SnCoLa4 (C2/m) | DFT (PBEsol) | average volume per atom 28.2 Å³/atom
MnDyGe (Pnma) | r2SCAN meta-GGA | average volume per atom 19.7 Å³/atom; vs experiment: volume = 19.43 Å³/atom (diffraction)
CaKBO3 (C2/c) | r2SCAN0 | average volume per atom 13.3 Å³/atom
Ni2Co(PO4)2 (P21) | r2SCAN+U | average volume per atom 10.9 Å³/atom
AlInCu2S4 (I-4) | r2SCAN meta-GGA | average volume per atom 19.7 Å³/atom
Zn15Cu2Sc2 (R-3m) | r2SCAN meta-GGA | average volume per atom 14.7 Å³/atom
PtTh6C4 (Cmcm) | r2SCAN+rVV10 | average volume per atom 21.2 Å³/atom
ZnNi3Sc3 (Cmcm) | r2SCAN meta-GGA | average volume per atom 15.9 Å³/atom
NiHf2 (I4/mcm) | r2SCAN meta-GGA | average volume per atom 17.7 Å³/atom; vs experiment: volume = 17.95 Å³/atom (diffraction)
La2InTe (R-3m) | r2SCAN meta-GGA | average volume per atom 35.1 Å³/atom
RhPt2Ge (I4/mcm) | r2SCAN meta-GGA | average volume per atom 14.8 Å³/atom
Lu3B5O12 (Pmna) | r2SCAN meta-GGA | average volume per atom 9.0 Å³/atom
Sn3Y2Sb (I4_1/amd) | r2SCAN+rVV10 | average volume per atom 26.3 Å³/atom
D022 Ni3Ta (I4/mmm) | r2SCAN meta-GGA | average volume per atom 12.0 Å³/atom; vs experiment: volume = 12.26 Å³/atom (diffraction)
Sn2Li2S3 (C2/m) | r2SCAN+rVV10 | average volume per atom 23.6 Å³/atom
YLiGe (P-62m) | r2SCAN meta-GGA | average volume per atom 20.5 Å³/atom
lutetium hafnate (C2/m) | r2SCAN meta-GGA | average volume per atom 15.6 Å³/atom
dirubidium tungstate (C2/m) | r2SCAN+rVV10 | average volume per atom 19.9 Å³/atom; vs experiment: volume = 20.38 Å³/atom (diffraction)
HfMg2N2 (P-3m1) | r2SCAN+rVV10 | average volume per atom 13.3 Å³/atom
GdIrIn (P-62m) | r2SCAN meta-GGA | average volume per atom 21.6 Å³/atom
ordered Mg0.2Cd0.8S (I-4) | r2SCAN+rVV10 | average volume per atom 24.4 Å³/atom
Ti3Y2O9 (Pnma) | r2SCAN+rVV10 | average volume per atom 11.6 Å³/atom
IrFe3 (Fm-3m) | r2SCAN meta-GGA | average volume per atom 12.7 Å³/atom
In4PdMg (I4/mcm) | r2SCAN meta-GGA | average volume per atom 22.2 Å³/atom
La4O4SeS2 (Amm2) | r2SCAN meta-GGA | average volume per atom 20.6 Å³/atom
ZrCoGa (P-62m) | r2SCAN meta-GGA | average volume per atom 15.5 Å³/atom
AgCuHgSiS4 (I-4) | r2SCAN+rVV10 | average volume per atom 20.4 Å³/atom
ordered MgSe0.2S0.8 (I4/mmm) | r2SCAN+rVV10 | average volume per atom 18.1 Å³/atom
C15 Co2Gd | r2SCAN meta-GGA | average volume per atom 15.6 Å³/atom
Hg3RbBr7 (C2/m) | r2SCAN+rVV10 | average volume per atom 31.7 Å³/atom
Ru2CaP2 (I4/mmm) | r2SCAN+rVV10 | average volume per atom 15.9 Å³/atom
AlTi2Ge3 (Amm2) | r2SCAN+rVV10 | average volume per atom 15.7 Å³/atom